{"formula": "AlZn₃Pt₃Ge", "sg": "Amm2", "xc": "PBE", "density [g/cm³]": 12.05, "mean distance to the nearest neighbour [Å]": 2.612, "lattice constant a [Å]": 3.908, "lattice constant b [Å]": 8.051, "lattice constant c [Å]": 7.717, "mean distance from the Ge site to its 10 nearest neighbours [Å]": 2.773}
{"formula": "MgSc2O4", "sg": "I4/mmm", "xc": "r²SCAN", "density [g/cm³]": 3.919, "mean distance to the nearest neighbour [Å]": 1.890, "lattice constant a [Å]": 3.727, "lattice constant c [Å]": 10.87, "mean distance from the Sc site to its first shell of neighbours [Å]": 1.911}
{"formula": "ZnCdMg₂Te₄", "sg": "Pm", "xc": "PBE", "density [g/cm³]": 4.546, "mean distance to the nearest neighbour [Å]": 2.756, "lattice constant a [Å]": 7.476, "lattice constant b [Å]": 4.552, "lattice constant c [Å]": 7.908, "β of the conventional cell [°]": 90.06}
{"formula": "InTe", "sg": "P6₃/mmc", "xc": "PBE+D3(BJ)", "density [g/cm³]": 5.681, "mean distance to the nearest neighbour [Å]": 2.824, "lattice constant a [Å]": 4.315, "lattice constant c [Å]": 17.58, "mean distance from the Te site to its 3 nearest neighbours [Å]": 2.859, "lab value": "InTe (I4/mcm): density = 6.29 g/cm³ (298 K)"}
{"formula": "Al₄N₃P", "sg": "P3m1", "xc": "PBEsol", "density [g/cm³]": 3.010, "mean distance to the nearest neighbour [Å]": 1.948, "lattice constant a [Å]": 3.265, "lattice constant c [Å]": 10.81, "mean distance from the Al site to its first shell of neighbours [Å]": 1.943}
{"formula": "PtIrSi", "sg": "F-43m", "xc": "PBEsol", "density [g/cm³]": 15.46, "mean distance to the nearest neighbour [Å]": 2.438, "lattice constant a [Å]": 5.630, "mean distance from the Ir site to its 4 nearest neighbours [Å]": 2.438}
{"formula": "Cu₄PtEr", "sg": "F-43m", "xc": "LDA", "density [g/cm³]": 12.65, "mean distance to the nearest neighbour [Å]": 2.557, "lattice constant a [Å]": 6.866, "mean distance from the Er site to its 16 nearest neighbours [Å]": 2.879}
{"formula": "OsSe₂", "sg": "Pa-3", "xc": "PBE", "density [g/cm³]": 10.63, "mean distance to the nearest neighbour [Å]": 2.498, "lattice constant a [Å]": 6.013, "mean distance from the Os site to its 6 nearest neighbours [Å]": 2.498, "lab value": "a = 5.93 Å (C2 (pyrite type))"}
{"formula": "Sn₅ZnP₂BiAs", "sg": "Amm2", "xc": "PBEsol", "density [g/cm³]": 6.446, "mean distance to the nearest neighbour [Å]": 2.612, "lattice constant a [Å]": 7.200, "lattice constant b [Å]": 8.002, "lattice constant c [Å]": 8.985, "mean distance from the Sn site to its first shell of neighbours [Å]": 2.861}
{"formula": "NiLiF₄", "sg": "Cmmm", "xc": "PBE", "density [g/cm³]": 3.644, "mean distance to the nearest neighbour [Å]": 1.888, "lattice constant a [Å]": 6.217, "lattice constant c [Å]": 3.010, "mean distance from the Li site to its 6 nearest neighbours [Å]": 2.058}
{"formula": "MgCsF₃", "sg": "Pm-3m", "xc": "PBEsol", "density [g/cm³]": 4.884, "mean distance to the nearest neighbour [Å]": 2.261, "lattice constant a [Å]": 4.176, "mean distance from the Mg site to its 6 nearest neighbours [Å]": 2.088}
{"formula": "Co₃Nb₃Ge₂Si", "sg": "P-62m", "xc": "PBEsol", "density [g/cm³]": 8.560, "mean distance to the nearest neighbour [Å]": 2.440, "lattice constant a [Å]": 6.197, "lattice constant c [Å]": 3.667, "mean distance from the Nb site to its 15 nearest neighbours [Å]": 2.878}
{"formula": "VTaCN", "sg": "R3m", "xc": "PBEsol", "density [g/cm³]": 10.92, "mean distance to the nearest neighbour [Å]": 2.098, "lattice constant a [Å]": 3.036, "lattice constant c [Å]": 14.74, "mean distance from the V site to its 6 nearest neighbours [Å]": 2.117}
{"formula": "BiScO3", "sg": "P4mm", "xc": "rev-vdW-DF2", "density [g/cm³]": 6.918, "mean distance to the nearest neighbour [Å]": 2.068, "lattice constant a [Å]": 3.837, "lattice constant c [Å]": 4.923, "mean distance from the Sc site to its 5 nearest neighbours [Å]": 2.038}
{"formula": "L12 NbZn3", "sg": "Pm-3m", "xc": "PBE", "density [g/cm³]": 7.895, "mean distance to the nearest neighbour [Å]": 2.780, "lattice constant a [Å]": 3.932, "mean distance from the Nb site to its 12 nearest neighbours [Å]": 2.780, "lab value": "a = 3.934 Å (diffraction)"}
{"formula": "HfSiO4", "sg": "Pc", "xc": "PBE", "density [g/cm³]": 7.532, "mean distance to the nearest neighbour [Å]": 1.779, "lattice constant a [Å]": 4.701, "lattice constant b [Å]": 4.875, "lattice constant c [Å]": 5.240, "β of the conventional cell [°]": 96.59, "lab value": "HfSiO4 (hafnon (zircon type), I41/amd): density = 6.97 g/cm³"}
{"formula": "ZrSi₂N₄", "sg": "Pm", "xc": "PBE", "density [g/cm³]": 3.881, "mean distance to the nearest neighbour [Å]": 1.801, "lattice constant a [Å]": 7.857, "lattice constant b [Å]": 3.087, "lattice constant c [Å]": 7.864, "β of the conventional cell [°]": 114.1}
{"formula": "Li3Zn2", "sg": "R-3m", "xc": "r²SCAN", "density [g/cm³]": 3.402, "mean distance to the nearest neighbour [Å]": 2.609, "lattice constant a [Å]": 4.340, "mean distance from the Zn site to its 14 nearest neighbours [Å]": 2.845}
{"formula": "GePb₃C₆", "sg": "Cm", "xc": "PBE", "density [g/cm³]": 7.152, "mean distance to the nearest neighbour [Å]": 1.818, "lattice constant a [Å]": 20.88, "lattice constant b [Å]": 2.722, "lattice constant c [Å]": 6.276, "β of the conventional cell [°]": 94.00}
{"formula": "AlCuO₂", "sg": "R-3m", "xc": "r²SCAN", "density [g/cm³]": 5.513, "mean distance to the nearest neighbour [Å]": 2.014, "lattice constant a [Å]": 2.803, "lattice constant c [Å]": 16.27, "mean distance from the Cu site to its 12 nearest neighbours [Å]": 2.582, "lab value": "density = 5.06 g/cm³ (delafossite), a = 2.86 Å (delafossite)"}
{"formula": "Sb₂Sr₂CaZn₂O₈", "sg": "I4/mmm", "xc": "PBE+D3(BJ)", "density [g/cm³]": 5.551, "mean distance to the nearest neighbour [Å]": 2.138, "lattice constant a [Å]": 3.805, "lattice constant c [Å]": 29.65, "mean distance from the Zn site to its 4 nearest neighbours [Å]": 1.906}
{"formula": "ZnK₄As₂", "sg": "C222₁", "xc": "r²SCAN", "density [g/cm³]": 2.635, "mean distance to the nearest neighbour [Å]": 2.924, "lattice constant a [Å]": 5.835, "lattice constant b [Å]": 9.940, "lattice constant c [Å]": 16.15, "mean distance from the As site to its first shell of neighbours [Å]": 2.283}
{"formula": "cubic perovskite TiBaO₃", "case": "biaxially strained by -0.75% in the (110) plane", "xc": "PBEsol", "density [g/cm³]": 6.188, "mean distance to the nearest neighbour [Å]": 2.146, "shortest distance from Ti to its first shell of neighbours [Å]": 1.977, "longest distance from Ti to its first shell of neighbours [Å]": 1.989, "strain normal to the (110) plane [%]": 0.442, "lab value": "unstrained TiBaO3 (cubic, Pm-3m): density = 6.02 g/cm³"}
{"formula": "TiZrPb₂O₆", "sg": "P4mm", "xc": "r²SCAN", "density [g/cm³]": 7.832, "mean distance to the nearest neighbour [Å]": 2.043, "lattice constant a [Å]": 5.658, "lattice constant c [Å]": 4.301, "shortest distance from Pb to another atom [Å]": 2.526}